Q: What does r2SCAN+rVV10 give for CuMnOF2 (space group P1)?
A: The net spin moment is 0.8 μB/atom.

Q: What does r²SCAN give for cubic SnRb2H6 (space group Fm-3m, no. 225)?
A: The E_form is -0.1 eV per atom.

Task: estimate the r2SCAN+rVV10 result for trigonal GaYI (space group P-3m1, no. 164).
Answer: volume per atom 29 A^3/atom

Q: What does r²SCAN give for orthorhombic ZnYCsTe3 (space group Cmcm, no. 63)?
A: The volume per atom is 37 A^3/atom.
Measurements on it find a volume of 35.46 Å³/atom (153 K, diffraction).

Q: What does r2SCAN+rVV10 give for tetragonal Be2K3P2F (space group I4/mmm, no. 139)?
A: The E_form is -1.1 eV per atom.

Q: What does r2SCAN+rVV10 give for triclinic Fe3(HPO4)2(OH)5·H2O (space group P1, no. 1)?
A: The volume per atom is 9 A^3/atom.

Task: estimate the r2SCAN+rVV10 result for tetragonal PaYO4 (space group I41/amd, no. 141).
Answer: mass density 8.33 g/cm³, energy above the convex hull of competing phases -157 meV atom⁻¹ and cohesive energy Ec 7.84 eV per atom

Task: estimate the r2SCAN0 result for PbCl2-type BaBrCl (space group Pnma).
Answer: computed VBM–CBM gap 7.1 eV

Task: estimate the r2SCAN+D4 result for tetragonal LiOH (lithium hydroxide) (space group P4/nmm, no. 129).
Answer: mass density 1.54 g/cm³ and energy above the convex hull of competing phases 5 meV atom⁻¹
In the lab, it shows a density of 1.46 g/cm³ (293 K).

Task: estimate the r²SCAN result for monoclinic NaBC5 (space group Pm, no. 6).
Answer: E_form -0.1 eV per atom

Task: estimate the r²SCAN result for rhombohedral ordered Hf0.4Zr0.6N (space group R3m, no. 160).
Answer: E_form -1.9 eV per atom

Q: What does r2SCAN+rVV10 give for monoclinic Sn2Tl2S3 (space group C2/c, no. 15)?
A: The E_form is -0.5 eV per atom.